Calculated properties

Compound  Space group  Case  experiment  Method  Remark  Result
Co$_4$IrPtNi$_2$Al$_8$  Fmm2, orthorhombic  using the Ru$_4$IrPtNi$_2$Al$_8$ cell parameters  -  r2SCAN  -  magnetization M 0.25 μ_B/atom
Ta2WVTe8  P3m1  -1.6% biaxial strain in the (0001) plane  -  HSE06  -  maximum site-projected spin moment 1.451 μB
Mo3ReSe4Te4  #6  +1% uniaxial strain along [010]  -  r2SCAN+rVV10  -  unit-cell edge length a 5.947 Å; cell length b 3.417 Å; cell parameter along the c axis 13.65 Å; ρ 7.785 g/cm3; mean nearest-neighbour distance 2.595 Å; distance from tellurium to the closest atom in its first coordination shell 2.711 Å
YAuPb  P63/mmc  -  -  r2SCAN  -  mean density of states in a window of roughly ±0.2 eV centred on E$_F$ 0.504 states/eV per atom
CaFeOTe  P2$_1$/m, monoclinic  +2% isotropic strain within the (001) plane  -  B3PW91  -  computed electronic band gap 2.82 eV
LaAlP$_2$O$_6$  R-3m, rhombohedral  using the LaAlB$_2$O$_6$ cell parameters  -  HSE06  -  computed electronic band gap 4.87 eV
Co2Ga2Ge  P-3m1  +2% biaxial strain in the (0001) plane  -  N12  -  mean density of states in a window of roughly ±0.2 eV centred on E$_F$ 0.692 states/eV per atom; E$_{strain}$ 9.647 meV atom⁻¹; mean in-plane stress σ$_∥$ (positive = tensile) 5.895 GPa
titanium platinum nickel germanide (Ti$_2$PtNiGe$_2$)  R3m, rhombohedral  -  -  HSE06  doubtful: it includes the strain energy of another functional's geometry  enthalpy of formation -0.88 eV/atom
Sc$_3$Rh$_2$Pt intermetallic  P4/mmm, tetragonal  -  -  r2SCAN+SOC  doubtful: the k-mesh, or the interpolation on it, may be too coarse  volume 16.9 Å3/atom
CoPtAl2  R3  -  -  PBEsol  -  ρ 9.709 g/cm3; mean nearest-neighbour distance 2.427 Å; unit-cell edge length a 6.688 Å; cell parameter along the c axis 16.32 Å
Hf$_2$VAl intermetallic  P4/mmm, tetragonal  -  -  r2SCAN  doubtful: the cells may be in different spin or electronic states, so their differences needn't come from the stated change  mean density of states in a window of roughly ±0.2 eV centred on E$_F$ 0.490 states/eV per atom; Fermi-surface average of v$_F$ 3.390 10⁵ m/s
Zr$_4$CN  Cmmm, orthorhombic  -  -  r2SCAN  -  mean density of states in a window of roughly ±0.2 eV centred on E$_F$ 0.570 states/eV per atom
Hf2Ti2SnS10  C2/m  +2.4% biaxial strain in the (100) plane  -  rev-vdW-DF2  -  volume 21.8 Å3/atom
HfNbSeTe$_3$  Pm, monoclinic  -  -  rVV10  -  enthalpy of formation -0.65 eV/atom
sodium iron phosphide (NaFeP)  P4/nmm, tetragonal  -  -  MACE-MPA-0 (machine-learned potential)  without LO-TO splitting  maximum zone-center phonon frequency (no LO-TO splitting) 339 cm-1
Li$_7$Cu intermetallic  Pmmm, orthorhombic  -  -  r2SCAN  -  enthalpy of formation 0.03 eV/atom
wurtzstannite CZGS  -  +1.6% uniaxial strain along [010], other dimensions held  unstrained Cu2ZnGeS4 (wurtz-stannite, Pmn21): band gap 2.25 eV (direct)  PBEsol  -  computed electronic band gap 0.44 eV
silver aluminum telluride (AgAlTe$_2$)  I-42d, tetragonal  +3% biaxial strain in (100), no Poisson relaxation  unstrained AgAlTe2 (I-42d): band gap 2.35 eV  HSEsol  -  computed electronic band gap 1.76 eV
full-Heusler FeCo$_2$Ge  -  -2% isotropic strain within the (110) plane  -  SevenNet-l3i5 (machine-learned potential)  -  volume 11.6 Å3/atom
ReOF$_4$  C2/c, monoclinic  -  -  PBEsol  -  magnetization M 0.17 μ_B/atom
Pd4Al3Ga3  Pm  Pm order with 61% unlike pairs  -  PET-OMAD-S (machine-learned potential)  without LO-TO splitting  maximum zone-center phonon frequency (no LO-TO splitting) 329 cm-1
HfSn3SSe7  P3m1  -  -  HSE06+D3  -  computed smallest direct gap 1.754 eV
Mn3AlTe6  Pm  at 1.5 GPa  -  HSE06  -  maximum site-projected spin moment 4.189 μB
ScBr$_2$I  C2/m, monoclinic  -  -  vdW-DF  -  enthalpy of formation -2.00 eV/atom
B7N5P2  R3m  -1.5% biaxial strain in the (11-20) plane  -  SevenNet-0 (machine-learned potential)  -  E$_{strain}$ 5.923 meV atom⁻¹; mean in-plane stress σ$_∥$ (positive = tensile) -8.633 GPa
Sb4TeSe3Cl4  P3m1  -  -  LDA+SOC  -  computed smallest direct gap 0.902 eV
K2CaH4  I4/mmm  -  -  LDA  doubtful: it includes the strain energy of another functional's geometry  enthalpy of formation -0.44 eV/atom
Mg$_4$GaPb$_5$ intermetallic  P4/mmm, tetragonal  using the Mg$_4$GaSn$_5$ cell parameters  -  optB88-vdW  -  mean density of states in a window of roughly ±0.2 eV centred on E$_F$ 0.390 states/eV per atom
copper aluminum telluride (Cu$_3$AlTe$_4$)  I-42m, tetragonal  +1% uniaxial strain parallel to [001]  -  r2SCAN  -  mean density of states in a window of roughly ±0.2 eV centred on E$_F$ 0.601 states/eV per atom
ZnFe2Se4  C2/m  -  -  PBEsol+DMFT  -  largest screened d-shell local moment in the paramagnetic phase 0.930 μB; maximum short-time (τ = 0) d-shell moment 1.913 μB; QP mass enhancement 1.977
A-Gd$_2$O$_3$  -  -0.8% isotropic strain within the (11-20) plane  unstrained Gd2O3 (cubic, Ia-3): band gap 5.4 eV  HSE06  doubtful: the k-points may have missed a band edge, or a crossing of bands  computed electronic band gap 5.58 eV
La$_2$TiZnAs$_2$O$_2$  P-4m2, tetragonal  -  -  GAM  -  mean density of states in a window of roughly ±0.2 eV centred on E$_F$ 0.616 states/eV per atom